Computed values

We ran HSE06 on the (11-2) surface plane of KCu2H3Se2O10 (#12) (outermost layer half a layer of O, subsurface O (out of HO2), KSe (out of KCuHSe2O2), O (out of HO2), half a layer of O and Cu, from the bulk band edges) and found that its electron affinity is 4.33 eV.

When the (100) surface plane of MnHP2O7 (#14) (outermost layer Mn, subsurface half a layer of O, half a layer of O and PO, from the bulk band edges) is calculated with r2SCAN+U, the electron affinity is 5.62 eV.

We ran r2SCAN on the (100) surface plane of IrSb2 (#14) (outermost layer Sb, subsurface Ir, from the bulk band edges) and found that its electron affinity is 4.20 eV.

We ran HSE06 on the (110) surface of Ag2InAlTe4 (I-4) (ending in Te over AgIn, from the bulk band edges) and found that its electron affinity is 4.04 eV.

We ran HSE06 on the (001) surface plane of Ba2SrO3 (#71) (outermost layer half a layer of SrO, subsurface O, from the bulk band edges) and found that its electron affinity is 0.56 eV.

When the (021) surface plane of KBaFeO3 (#64) (outermost layer BaFeO2, subsurface K, from the bulk band edges) is calculated with HSE06, the electron affinity is -0.15 eV.

We ran HSE06 on the (11-4) surface plane of Ag3FeV2O8 (#15) (outermost layer O, subsurface O and O, from the bulk band edges) and found that its electron affinity is 4.81 eV.

When the (210) surface plane of rock salt SrSe (#225) (outermost layer SrSe, subsurface SrSe, from the bulk band edges) is calculated with r2SCAN+rVV10, the electron affinity is 2.24 eV. Experimentally, SrSe (Fm-3m) has an electron affinity of 1.77 eV (temperature dependence of conductivity and thermionic emission).

We ran r2SCAN+U on the (101) surface of MgNi2O3 (Immm) (ending in NiO over MgO, from the bulk band edges) and found that its electron affinity is 1.86 eV.

When the (001) surface of Ba3InP3 (Pnma) (ending in half a plane of Ba over Ba, P, P, P, Ba, In, In, Ba, P, P, P, Ba, 2 Ba and Ba, from the bulk band edges) is calculated with r2SCAN+rVV10, the electron affinity is 1.53 eV.

We ran HSE06 on the (11-20) surface plane of Ho3CuSiS7 (#173) (outermost layer Ho, subsurface HoS, from the bulk band edges) (remark: 4f levels left out) and found that its electron affinity is 2.28 eV.

We ran r2SCAN+rVV10 on the (010) surface plane of Cu2CdSnTe3Se (#8) (outermost layer CdSnTeSe, subsurface Cu, from the bulk band edges) and found that its electron affinity is 4.93 eV.

When the (001) surface plane of C6H5K2NaO7 (#2) (outermost layer H, subsurface O, from the bulk band edges) is calculated with HSE06, the electron affinity is 0.01 eV.

We ran r2SCAN+U on the (011) surface plane of double perovskite Sr2CoTeO6 (outermost layer half a layer of Co, subsurface O, from the bulk band edges) and found that its electron affinity is 2.32 eV.

When the (01-12) surface of NiSnF6 (R-3) (ending in half a plane of F over 2 F and NiSn, from the bulk band edges) is calculated with HSE06, the electron affinity is 5.10 eV.

When the (101) surface of CaLa2Se4 (I-42d) (ending in half a plane of La over Se and Ca, from the bulk band edges) is calculated with r2SCAN+rVV10, the electron affinity is 2.23 eV.

We ran HSE06 on the (001) surface plane of Ba7In2Se6F8 (#12) (outermost layer half a layer of BaF2, subsurface Ba, from the bulk band edges) and found that its electron affinity is 2.51 eV.

When the (130) surface plane of Ba2NbF8 (#8) (outermost layer F, subsurface 2 F, from the bulk band edges) is calculated with HSE06, the electron affinity is 3.87 eV.

We ran r2SCAN+U on the (110) surface of NiSiO3 (C2/c) (ending in O over Ni and O, from the bulk band edges) and found that its electron affinity is 3.99 eV.

When the (10-10) surface plane of CuAuGa2O4 (#187) (outermost layer AuO2, subsurface 2 Ga, from the bulk band edges) is calculated with HSE06, the electron affinity is 4.08 eV.

We ran r2SCAN+rVV10 on the (001) surface plane of K2Na3SiP3 (#62) (outermost layer Na, subsurface P, from the bulk band edges) and found that its electron affinity is 2.25 eV.

When the (001) surface of Ca2V2O7 (P-1) (ending in O over O and CaO, from the bulk band edges) is calculated with HSE06, the electron affinity is 3.31 eV.

We ran HSE06 on the (101) surface plane of Al2BiAs (#122) (outermost layer half a layer of Bi, subsurface Al, from the bulk band edges) and found that its electron affinity is 3.47 eV.

When the (33-1) surface plane of ZnBe2Te3 (#9) (outermost layer ZnBe2Te3, subsurface ZnBe2Te3, from the bulk band edges) is calculated with HSE06, the electron affinity is 2.87 eV.

We ran r2SCAN+rVV10 on the (100) surface plane of CuAu-I InAlAs2 (outermost layer AlAs, subsurface InAs, from the bulk band edges) and found that its electron affinity is 4.11 eV.

When the (01-12) surface plane of delafossite AgFeO2 (#166) (outermost layer O, subsurface AgFe, from the bulk band edges) is calculated with HSE06, the electron affinity is 3.74 eV.

We ran HSE06 on the (010) surface of Sr3CuRhO6 (C2/c) (ending in Sr2O2 over Sr, from the bulk band edges) and found that its electron affinity is 2.22 eV.

We ran r2SCAN+U on the (01-12) surface plane of Sr3NiPtO6 (#167) (outermost layer O, subsurface SrNi, from the bulk band edges) and found that its electron affinity is 2.06 eV.

When the (11-20) surface plane of AgMgF3 (#167) (outermost layer 2 F, subsurface F, from the bulk band edges) is calculated with HSE06, the electron affinity is 3.77 eV.

When the (001) surface plane of Ag4Bi2O5 (#52) (outermost layer Bi2O2, subsurface Ag (out of AgO), O (out of AgO) and 2 O, from the bulk band edges) is calculated with r2SCAN, the electron affinity is 2.55 eV.

When the (01-12) surface plane of GaCr3HfSe8 (#160) (outermost layer 3 Se, subsurface Cr2Se, from the bulk band edges) is calculated with r2SCAN, the electron affinity is 5.21 eV.

We ran r2SCAN on the (10-11) surface of Y3InO6 (R-3) (ending in half a plane of In over YO, from the bulk band edges) and found that its electron affinity is 1.66 eV.